Simulation summary

BiTaO4 [Pnna] by r2SCANh => computed E_g^dir 4.40 eV, computed electronic band gap E_g with SOC included 4.10 eV, density 9.12 g/cm^3, energy relative to the most stable decomposition products -37 meV atom⁻¹ [lab value: BiTaO4 (phase not stated): density = 9.149 g/cm³ (from XRD lattice parameters); BiTaO4 (P-1): band gap = 3.06 eV (powder, UV-vis diffuse reflectance)]